Calculated properties

According to HSE06, BaHfSb2O8 (P-3m1) has a calculated smallest direct gap of 4.304 eV and a median energy of the optical transitions of 10.14 eV.
At the HSE06 level, rhombohedral Mg3SnSe2Te2 (R3m) shows a calculated smallest direct gap of 1.719 eV.
According to mTASK, CsHgNO3Cl2 (P63/mmc) (+1% biaxial strain in the (10-10) plane, other dimensions held) has a calculated smallest direct gap of 4.322 eV. When unstrained CsHgNO3Cl2 (P63/mmc) is measured, the band gap is 3.1 eV.
At the HSE06 level, trigonal Mg2PbCl6 (P-31m) ((0001) biaxial strain, ε = -1.5%) shows a calculated smallest direct gap of 5.267 eV, an energy relative to the unstrained cell of 2.318 meV/atom and a mean in-plane stress, positive in tension of -0.949 GPa.
According to LAK, orthorhombic Hg3MgS2Se2 (Cmm2) has a calculated smallest direct gap of 0.601 eV.
According to revTPSS, rhombohedral Li2TaBiO6 (R3) has a calculated smallest direct gap of 2.018 eV.
According to evGW@r2SCAN, MgPbZn4Te6 (P3m1) has a calculated smallest direct gap of 2.108 eV.
At the AM05 level, orthorhombic BaSrZr2O6 (Imm2) shows a calculated smallest direct gap of 3.529 eV.
At the GW (G0W0@r2SCAN) level, orthorhombic Ga2BPAs2 (Imm2) ((001) biaxial strain, ε = +2%) shows a calculated smallest direct gap of 1.318 eV.
At the PBEsol level, a sheet of Sn2SeTe (-1% biaxial strain in its plane) shows a calculated smallest direct gap of 0.471 eV.
At the HSE06 level, tetragonal LaBi2O4Cl (P4/mmm) (+1% equibiaxial strain in (001), other strain components zero) shows a calculated smallest direct gap of 2.649 eV, a hole mass (harmonic mean over directions) of 0.987 m_e and a median energy of the optical transitions of 7.396 eV. As measured, unstrained LaBi2O4Cl (P21/c) has a band gap of 2.79 eV (powder, optical absorption edge).
According to mBJ, wurtzite-stannite copper zinc silicon selenide has a calculated smallest direct gap of 1.298 eV. In the lab, it shows a smallest direct gap of 2.35 eV (wurtz-stannite, 300 K).
At the HSE06 level, rhombohedral gallium nitride (R3m) shows a calculated smallest direct gap of 3.080 eV. In the lab, GaN (wurtzite, P63mc) shows a band gap of 3.39 eV (298 K).
According to HISS+SOC, orthorhombic Sr2LiCuP2 (Pmm2) has a calculated smallest direct gap of 0.833 eV.
At the LDA level, Ca4PdO6 (R-3c) shows a calculated smallest direct gap of 1.770 eV.
According to rVV10, phenanthrene (C14H10) (at 2 GPa) (remark: doubtful: the cell isn't fully relaxed) has a calculated smallest direct gap of 2.526 eV.
At the CAM-B3LYP level, rhombohedral LaAlO3 (R-3c) (-1% biaxial strain in the (10-10) plane) shows a calculated smallest direct gap of 8.521 eV. In experiments on unstrained LaAlO3 (rhombohedral perovskite, R-3c), the band gap is 5.5 eV (single crystal, 300 K, VUV optical absorption).
According to HISS, Ca3BeN2O (P4/mmm) has a calculated smallest direct gap of 3.016 eV, a hole mass (harmonic mean over directions) of 0.746 m_e, a shear modulus (Hill average) of 51.52 GPa, a Young's modulus (Hill average) of 132.4 GPa, an elastic constant C11 of 203.6 GPa and an elastic constant C12 of 40.80 GPa.
At the HSE06 level, monoclinic Cd2Zn2Se3Te (C2) shows a calculated smallest direct gap of 1.715 eV.
According to HSE06, rhombohedral AgZnSeH (R-3m) has a calculated smallest direct gap of 2.575 eV.
According to PBEsol, rhombohedral Mg2Zn3SSe4 (R3m) ((10-10) biaxial strain, ε = +3%) has a calculated smallest direct gap of 1.216 eV.
According to HSE06, rhombohedral Ga2Al3NAs4 (R3m) has a calculated smallest direct gap of 0.266 eV.
At the SOGGA11-X level, CS2 (Pa-3) (+0.8% biaxial strain in the (001) plane) shows a calculated smallest direct gap of 6.189 eV.
According to GW (G0W0@r2SCAN), orthorhombic GaAlPAs (Pmm2) ((100) biaxial strain, ε = +1.5%) has a calculated smallest direct gap of 2.245 eV.
At the HSE06 level, Ga2TaPO8 (Cmmm) (at 6 GPa) shows a calculated smallest direct gap of 3.240 eV.
At the LDA level, cubic Cu2MoO4 (Fd-3m) shows a calculated smallest direct gap of 1.290 eV.
At the HSE12s level, hexagonal LaFCl2 (P6_3/mmc) ((0001) biaxial strain, ε = -0.8%) shows a calculated smallest direct gap of 6.145 eV.
At the revM11 level, triclinic Fe2As2TeSe (P-1) shows a calculated smallest direct gap of 6.218 eV.
At the DD-RSH-CAM level, monoclinic C4H12Ag2N4O8Pt (P2_1/c) (at 1.5 GPa) shows a calculated smallest direct gap of 4.795 eV.
At the HSE06 level, kesterite CZTSe (+3% [100]/[001] shear strain) shows a calculated smallest direct gap of 0.743 eV. Measurements on unstrained Cu2ZnSnSe4 (I-4) find a band gap of 0.98 eV (powder, diffuse reflectance).
At the HSE06 level, monoclinic Mg4Zn3CdSe8 (C2) shows a calculated smallest direct gap of 2.846 eV and a hole mass (harmonic mean over directions) of 0.418 m_e.
At the HSE06+D3 level, monoclinic C2H6Zn (P2_1/c) (at 1 GPa) shows a calculated smallest direct gap of 5.713 eV.